Simulation summary

Formula	Space group	Case	Functional	Remark	Result	lab value
C₃CaZr₅	P2₁/m, No. 11	-	r²SCAN	the magnetic order is undecided	net moment 0.01 μB per atom	-
CuBeGaSe3	Cm	-	HSE	-	calculated least direct gap 1.79 eV	-
NaZnFeO3	Cc	-	r²SCAN	-	largest atomic moment 3.59 μB; magnetisation 0.00 T; lead of parallel spins over the best other order -145 meV per magnetic atom	-
NZnZr	P3m1, No. 156	-	r²SCAN	-	density 6.41 g/cm³; energy above competing phases 296 meV/atom; cohesive energy 4.99 eV/atom; states at Fermi level 0.36 per eV per atom	-
AlF₈Sb	C2/c, No. 15	-	r²SCAN	-	volume 15.3 Å³ per atom	-
Ge₃Nb	P2, No. 3	-	r²SCAN	-	volume 18.0 Å³ per atom	-
CuHfPt	Cmcm, No. 63	-	the RPA on formation and cohesion (on r²SCAN's orbitals)	-	formation energy by the RPA -0.78 eV per atom; cohesive energy by the RPA 5.85 eV per atom	-
CCu₂ScW	R-3m, No. 166	-	r²SCAN	-	density 9.46 g/cm³; energy above competing phases 201 meV/atom; cohesive energy 5.58 eV/atom; states at Fermi level 0.37 per eV per atom	-
Mg2Sc2O5	Pbam	-	r²SCAN	-	calculated band gap 4.28 eV	-
Ag₂Zn	P-3m1, No. 164	without spin polarization	r²SCAN+rVV10	-	volume 15.9 Å³ per atom	-
barringerite (Fe₂P)	-	-	r²SCAN	-	volume 10.9 Å³ per atom	volume = 11.46 Å³/atom (295 K, diffraction)
Cu₂FeHf	R3m, No. 160	-	r²SCAN	-	largest atomic moment 2.95 μB; magnetisation 0.25 T; size of the spin polarisation at Fermi level 20 %; lead of parallel spins over the best other order -61 meV per magnetic atom	-
Ga₃Li₂NiPt₆	I4/mmm, No. 139	double counting: fixed, bands: r2scan, kelvin: 600	r²SCAN+DMFT at 600 K with a fixed double counting	-	magnetic ions' share of the states at the poorer edge of the gap by DMFT, taken as 0 if there is no gap or a wide band sets it 0.00 %	-
Ga₂Pd₃PtSc₂	P3m1, No. 156	-	r²SCAN	-	density 9.08 g/cm³; energy above competing phases 26 meV/atom; cohesive energy 4.90 eV/atom; states at Fermi level 0.62 per eV per atom	-
Ni₂O₇Sr₄	P2₁/c, No. 14	-	r²SCAN+U	-	volume 13.8 Å³ per atom	-
AlNi₂Si	Fm-3m, No. 225	-	r²SCAN	-	shear modulus 68.4 GPa; Young's modulus 184 GPa	-
CaNaSb	P-62m, No. 189	-	r²SCAN	-	bulk modulus 35 GPa	-
CaCl₂O₈	P-3, No. 147	-	HSE	-	calculated least direct gap 8.06 eV	-
Mn2Fe4O9	C2/c	-	r²SCAN+U	-	lead of parallel spins over the best other order -187.5 meV per magnetic atom	-
BiGaO₂	P-1, No. 2	-	r²SCAN+rVV10	-	energy of formation -1.55 eV per atom	-
O₄Pb₅	C2/m, No. 12	-	r²SCAN+rVV10	-	density 9.63 g/cm³; energy above competing phases 155 meV/atom; cohesive energy 3.97 eV/atom; states at Fermi level 0.12 per eV per atom	-
NO₅Ta	P-1, No. 2	-	r²SCAN+rVV10	-	calculated least direct gap 3.36 eV	-
AgCu₂Se₂	Pmma, No. 51	-	r²SCAN+rVV10	-	volume 18.6 Å³ per atom	-
Mn₉Nb₆Si₂Zr₂	P-6m2, No. 187	-	r²SCAN	-	density 7.39 g/cm³; cohesive energy 4.87 eV/atom; states at Fermi level 0.728 per eV per atom	-